With r2SCAN+rVV10, we obtain for the (010) surface of W3TeSe5 (space group Cmc21) a surface energy of 1.2 J/m².
With r2SCAN+rVV10, we obtain for MgZn2Te2Se (space group P3m1, trigonal) a calculated band gap of 1.9 eV.
Calculations on Tl4Nb4O13 (space group F-43m) with r²SCAN yield a formation energy of -2.2 eV per atom.
Calculations on BaMg2Cu9 (space group R-3m, rhombohedral) with r²SCAN yield a shear modulus of 40 GPa and a Young's modulus of 105 GPa.
With r2SCAN+rVV10, we obtain for tin monosulfide (space group P6_3mc, hexagonal) a calculated band gap of 0.1 eV. As measured, SnS (alpha-SnS, orthorhombic Pnma) has a band gap of 1.05 eV.
With r2SCAN+rVV10, we obtain for Be3WN4 (space group I-42m, tetragonal) a density of 6.24 g/cm³, an energy above competing phases of 16 meV/atom and a cohesive energy of 5.91 eV/atom.
With r²SCAN, we obtain for Ir3Pd13Sb16 (space group P2/m, monoclinic) a calculated band gap of 0.0 eV.
Calculations on the (100) surface plane of orthorhombic magnesium germanium nitride (space group Pna2_1, orthorhombic) with r²SCAN yield an ionization potential of 5.0 eV.
With r2SCAN+rVV10, we obtain for CuAl4P7 (space group I4_1/a, tetragonal) a volume of 20 Å³ per atom.
With r²SCAN, we obtain for LaNi2Zn3 (space group P6/mmm) a shear modulus of 38 GPa and a Young's modulus of 102 GPa.
Calculations on NaMg2Hf2Ta11 (space group P4/mmm, tetragonal) with r²SCAN yield a shear modulus of 41 GPa and a Young's modulus of 107 GPa.
Calculations on AgTa2S4 (space group P6_3/mmc, hexagonal) with r2SCAN+rVV10 yield a net magnetic moment of 0.0 μB per atom.
With BEEF-vdW, on RPBE's structures, we obtain for the (0001) surface plane of diiron silicide (space group P-3m1, trigonal) (slab: large) an adsorption energy of H by BEEF-vdW of 0.09 eV, an adsorption energy of Cl by BEEF-vdW of -1.32 eV and an adsorption energy of H less that of Cl by BEEF-vdW of 1.41 eV.
With HSE06, we obtain for PbZn2Re2TeO14 (space group P-31c) a calculated least direct gap of 3.38 eV and a calculated band gap with spin-orbit coupling of 3.37 eV.
With r²SCAN, we obtain for TbPt3H (space group R3m, rhombohedral) a formation energy of -0.9 eV per atom.
Calculations on La6Nb5SiO24 (space group P-1, triclinic) with r²SCAN yield a density of 5.68 g/cm³, an energy above competing phases of 43 meV/atom and a cohesive energy of 6.92 eV/atom.